DFT results

* Ti2CoPd3Ge3 (Amm2, No. 38): PBEsol unit cell dimension a 3.701 Å, unit cell dimension b 11.09 Å, lattice parameter c 6.479 Å, calculated density 8.639 g/cm^3, mean NN distance 2.513 Å
* Ag3In2 (Fddd, No. 70): PBEsol volume 19.4 Å3/atom
* Sc3O (P6322), +1.5% biaxial strain in the (0001) plane, other dimensions held: r2SCAN mean NN distance 2.269 Å, shortest bond length from O to its first coordination sphere 2.269 Å, longest O bond length in the first coordination shell 2.269 Å
* zinc antimonate (ZnSb2O6) (C2/m, No. 12), at the lattice parameters of ZnV2O6: HSE06 calculated band gap E_g 2.64 eV [lab value: unstrained ZnSb2O6 (P42/mnm): band gap 3.35 eV (powder, UV-vis diffuse reflectance)]
* Rb4AuI2Cl (Imma): HSE06 total energy with respect to the P2/m-ordered phase 1.927 meV per atom
* RbNaSc2S4 (P-6m2, No. 187): DD-RSH-CAM calculated band gap E_g 3.34 eV
* Hf2MnPt9 (P4/mmm, No. 123), spin-restricted: AM05 average DOS within approximately ±0.4 eV of the Fermi level 1.065 states/eV per atom
* Cr6Al2GaB6 (C2/m): PBEsol volume 9.3 Å3/atom
* C8H12P4 (P-1, No. 2): HSE06+D3 calculated minimum direct energy gap 3.271 eV
* NiCoSn8 (C222, No. 21): PET-OMat-S (machine-learned potential) volume 23.1 Å3/atom
* RhAgNiAl5 (P3m1, No. 156), at a pressure of 2 GPa: mBEEF volume 14.7 Å3/atom
* Fe5Co3B8 (Cm, No. 8): PBEsol volume 7.7 Å3/atom